HSE06+D3 run on CdGa₂S₄ (P4̄m2, tetragonal) finished: cell volume per atom = 22.2 Å³ per atom; vs experiment: CdGa2S4 (I-4): volume = 22.37 Å³/atom (diffraction)
DFT (r2SCAN) run on ZnGeF₆ (R3̄, rhombohedral) finished: cell volume per atom = 11.8 Å³ per atom
DFT-PBE run on ThAg2 (P6/mmm) finished: cell volume per atom = 23.2 Å³ per atom; vs experiment: volume = 22.65 Å³/atom (diffraction)
r²SCAN+rVV10 run on θ-TaN (P-6m2) finished: cell volume per atom = 10.7 Å³ per atom; vs experiment: volume = 10.78 Å³/atom (diffraction)
r²SCAN+rVV10 run on β-AgVO3 (Cm) finished: cell volume per atom = 12.2 Å³ per atom; vs experiment: AgVO3 (C2/c): volume = 14.08 Å³/atom (diffraction)
r²SCAN+rVV10 run on CaAuP (P63/mmc) finished: cell volume per atom = 20.5 Å³ per atom; vs experiment: volume = 20.47 Å³/atom (diffraction)
DFT (r2SCAN) run on scheelite SmVO₄ finished: cell volume per atom = 12.4 Å³ per atom; vs experiment: SmVO4 (I41/amd): volume = 13.89 Å³/atom (diffraction)
r²SCAN+rVV10 run on K₂PdP₂ (I4₁/amd, tetragonal) finished: cell volume per atom = 26.0 Å³ per atom; vs experiment: K2PdP2 (Cmcm): volume = 26.05 Å³/atom (diffraction)